First-principles data

GGA-PBE gives ZrGe4SiN8 (C2/m, No. 12) an average Zr-site bond length (6 nearest neighbors) of 2.139 angstrom.
MACE-MPA-0 (machine-learned potential) gives MoCo2Al (Fm-3m, No. 225) a frequency of the lowest Γ-point optical mode (negative values denote imaginary frequencies) of 141.1 1/cm.
As measured, NiFe (alloy, Fm-3m) has a saturation moment per atom of 1.64 μB (magnetic induction). GGA-PBEsol gives NiFe (P4mm, No. 99) (started as P4mm) a magnetization M of 1.59 μ_B/atom.
GFN1-xTB (tight binding) predicts that a free-standing 2D crystal of MoW3S2Se6 (+2% biaxial strain in its plane) has a theoretical bandgap of 1.57 eV.
DFT-LDA gives LaCuO3 (Pm-3m) (started as Pm-3m) a formation energy per atom of -2.28 eV atom⁻¹.
HSE03 gives WSeTe (P-3m1) a theoretical bandgap of 0.95 eV.
GGA-PBE gives Ni2Cu3Al3 (P-6m2, No. 187) (on the lattice of Pt2Cu3Al3) an average distance from each atom to its closest neighbor of 2.492 angstrom and an average Ni-site bond length (11 nearest neighbors) of 2.655 angstrom.
PBE0@PBE predicts that KAgGeF6 (F-43m, No. 216) has a theoretical bandgap of 5.13 eV.
DFT-LDA predicts that Lu4RuAuAg2 (R-3m, No. 166) has a theoretical bandgap of 0.00 eV.
HSE06@PBE gives SnSi2O6 (C2, No. 5) a theoretical bandgap of 5.06 eV.
vdW-DF gives Au3In (P-3m1) (remark: doubtful) a density of states N(E) averaged over approximately EF ± 0.2 eV of 0.323 states/eV per atom.
MACE-MPA-0 (machine-learned potential) gives L12 NiAu3 (Pm-3m, No. 221) (+3% uniaxial strain along [110], other dimensions held) a strain energy Es of 7.646 meV atom⁻¹ and an axial stress under uniaxial loading (tensile positive) of 4.678 GPa.
SevenNet-0 (machine-learned potential) predicts that TiMoCN (Cm) (-3.6% biaxial strain in the (001) plane) has a strain energy Es of 30.31 meV atom⁻¹ and a half-trace of the in-plane stress tensor (compression negative) of -12.22 GPa.
PBE+D3(BJ) gives GeSSe (P2/m) a frequency of the lowest Γ-point optical mode (negative values denote imaginary frequencies) of 79.53 1/cm.
GGA-PBEsol predicts that LiFeS2O8 (C2/m) (-0.75% biaxial strain in the (100) plane) has a cell volume per atom of 11.4 Å³/atom.
HSEsol predicts that ScBi2FeO6 (R3) (-1.5% uniaxial strain along [0001]) (remark: not the ground state) has a magnetization M of 0.50 μ_B/atom.